| Crystal | Symmetry | Case | Theory | Remark | Result | experimental value |
|---|---|---|---|---|---|---|
| ordered W0.5Mo0.5Se2 | Pmma, #51 | - | DFT-PBE | - | calculated band gap 0.77 eV | W0.5Mo0.5Se2 (monolayer, P63/mmc): optical gap 1.57 eV (monolayer, 300 K, photoluminescence) |
| SrSnO3 | Imma, #74 | Bi_{Sn} center, substituted fraction x = 1/6 | DFT-PBEsol | - | lattice constant a 5.778 Å; lattice constant b 8.145 Å; lattice constant c 5.824 Å; mean distance from the doped site to its 6 nearest neighbours 2.171 Å; change in volume per atom 3.077 % | - |
| MnSnSb2O8 | C2/m | - | DFT-PBE | - | density 5.149 g/cm³; mean distance to the nearest neighbour 1.935 Å; lattice constant a 8.903 Å; lattice constant b 5.879 Å; lattice constant c 6.721 Å; β of the conventional cell 91.78 ° | - |
| Ti5Pd3Si8 | Pm, #6 | - | WC | doubtful: it includes the strain energy of another functional's geometry | energy of formation -0.61 eV/atom | - |
| V2S3Te | P3m1 | neutral S-on-Te antisite, 24-atom cell | DFT (LDA) | - | density of states within about 0.4 eV of the Fermi level 0.633 states/eV per atom; spin polarisation near the Fermi level -19.26 %; net spin moment of the cell 5.818 μB; largest spin moment on one atom 0.979 μB | - |
| GeSiN2O | P21, #4 | (001) surface, d_slab = 9.6 Å | WC | - | electron affinity 3.69 eV | - |
| NbSe2 | P63/mmc | sheet, 3 layers | DFT (LDA) | - | work function 5.85 eV | NbSe2 (P63/mmc): work function 5.9 eV |
| 2H-SiC | P63mc, #186 | - | DFT (r2SCAN) | - | lattice constant a 3.074 Å; lattice constant c 5.047 Å | a = 3.08 Å (2H, approximate value) |
| FeTi2O4 | Fd-3m, #227 | - | MACE-MPA-0 (machine-learned potential) | - | volume 11.5 Å³/atom | - |
| cubic Na3Bi | - | (110) surface, d_slab = 5.4 Å | rev-vdW-DF2 | - | work function 3.18 eV | - |
| Fe2SeTe | P-6m2 | (11-20) surface, 3.9 Å film | DFT-PBE | - | net moment 0.76 μB/atom | - |
| ordered Ge0.5Si2.5N4 | Pm, #6 | - | hybrid DFT (HSE06) | - | calculated widest gap near the Fermi level 5.504 eV; calculated gap between filled and empty levels 5.504 eV | - |
| Li2TaNbO6 | R3, #146 | neutral F_{i} center, 40-atom supercell | DFT-PBE | - | largest shift of a host atom 0.258 Å | - |
| Hf3Zr3Pd2Si8 | Pm, #6 | Al_{Si} center (site 3 of 8), 6.25% Al doping | DFT (r2SCAN) | - | lattice constant a 6.735 Å; lattice constant b 3.791 Å; lattice constant c 10.44 Å; mean distance from the doped site to its 9 nearest neighbours 2.775 Å; change in volume per atom 0.377 % | - |
| RhCo | R-3m, #166 | (10-10) surface, d_slab = 3.8 Å | DFT-PBEsol | - | surface energy 2.65 J/m2 | - |
| WMoC | P21212, #18 | (001) surface, d_slab = 6.0 Å | PET-MAD-S 1.6 (machine-learned potential) | - | surface energy 3.40 J/m2 | - |
| cubic KTaO3 | - | neutral Va_{O} center, 40 atoms per supercell, pure elements as reference | MACE-MPA-0 (machine-learned potential) | - | defect formation energy 5.41 eV | - |
| ordered Sn0.5Si0.5O2 | I-4, #82 | (100) surface, d_slab = 5.3 Å | DFT-PBE | - | ionization energy 7.71 eV | - |
| Hg4ZnSeTe4 | R3m | - | Stillinger-Weber (force field) | - | bulk modulus 46 GPa | - |
| InGaO3 | R32, #155 | - | SevenNet-l3i5 (machine-learned potential) | - | energy of formation -1.65 eV/atom | - |
| ferroelectric NaNO2 | - | (010) surface, d_slab = 5.4 Å | DFT-PBEsol | - | surface energy 0.32 J/m2 | - |
| La2Ni2In | P4/mbm, #127 | (101) surface, d_slab = 6.9 Å | PET-OMat-S (machine-learned potential) | - | surface energy 0.96 J/m2 | - |
| Mg2Cd2HgS5 | R3m, #160 | - | PBE+D3 | doubtful: it includes the strain energy of another functional's geometry | energy of formation -0.98 eV/atom | - |
| α-SnO | - | In_{Sn} center, 12.5% In doping | r2SCAN+D3(BJ) | - | lattice constant a 3.769 Å; lattice constant c 4.709 Å; mean distance from the doped site to its 4 nearest neighbours 2.308 Å; change in volume per atom -2.957 % | - |